Calculated properties

## SnTe2 [P63mc]
LDA results
bulk modulus B0: 54 GPa

## RuWO₅ [Amm2]
SevenNet-l3i5 (machine-learned potential) results
bulk modulus B0: 177 GPa

## InAl2Sb3 [P3m1]
PET-MAD-S 1.6 (machine-learned potential) results
bulk modulus B0: 48 GPa

## In2GaAl2Sb5 [R3m]
PET-MAD-S 1.6 (machine-learned potential) results
bulk modulus B0: 46 GPa

## hexagonal Na₃Sb [P6₃/mmc]
PET-OMAD-S (machine-learned potential) results
bulk modulus B0: 20 GPa

## CrMoN₂ [P4/mmm]
GGA-PBEsol results
bulk modulus B0: 311 GPa

## Sn₂ZrNbO₆ [R3m]
GGA-PBEsol results
bulk modulus B0: 135 GPa

## Ge
PBE+D3(BJ) results
bulk modulus B0: 61 GPa
observed: bulk modulus 75.8 GPa

## CSi₇ [Amm2]
GGA-PBEsol results
bulk modulus B0: 102 GPa

## face-centered cubic Ru
GFN1-xTB (tight binding) results
bulk modulus B0: 214 GPa
observed: Ru (P63/mmc): bulk modulus 320.8 GPa (300 K)

## Ni
MACE-MPA-0 (machine-learned potential) results
bulk modulus B0: 216 GPa
observed: bulk modulus 177.3 GPa (293 K, unmagnetised, soft)

## spinel Sn₃N₄ [Fd3̄m]
vdW-DF-cx results
bulk modulus B0: 152 GPa
observed: bulk modulus 158 GPa (powder, high-pressure X-ray diffraction in argon)

## KSnP [P6₃mc], in the KSnAs lattice
PET-OMAD-S+D3(BJ) (machine-learned potential) results
bulk modulus B0: 25 GPa

## bct Si [I4/mmm]
PET-OMAD-S (machine-learned potential) results
bulk modulus B0: 83 GPa
observed: Si (cubic diamond, Fd-3m): bulk modulus 98 GPa (298 K)

## Al₂PSb [P4/mmm]
r²SCAN results
bulk modulus B0: 81 GPa

## In3P2As [Imm2]
PET-MAD-S 1.6 (machine-learned potential) results
bulk modulus B0: 62 GPa

## cubic PbTiO₃ [Pm3̄m]
SevenNet-l3i5 (machine-learned potential) results
bulk modulus B0: 169 GPa
observed: PbTiO3 (tetragonal perovskite, P4mm): bulk modulus 85.7 GPa (X-ray diffraction)

## BaSr₃ [Fm3̄m]
GGA-PBEsol results
bulk modulus B0: 12 GPa

## ZrMoN₂ [R3̄m]
PET-OMat-S (machine-learned potential) results
bulk modulus B0: 288 GPa

## Si₄GeSn₃ [Cm]
LDA results
bulk modulus B0: 66 GPa

## LaGd3O6 [Pm]
GGA-PBE results
bulk modulus B0: 123 GPa

## Sr2SbH [P4/mmm]
SevenNet-l3i5 (machine-learned potential) results
bulk modulus B0: 30 GPa

## cubic perovskite SrZrO₃
GGA-PBE results
bulk modulus B0: 152 GPa
observed: SrZrO3 (Pnma): bulk modulus 157 GPa (powder, quoted from McKnight et al. and Knight and Bull)

## Sc₂PI₃ [P4/mmm]
GGA-PBE results
bulk modulus B0: 45 GPa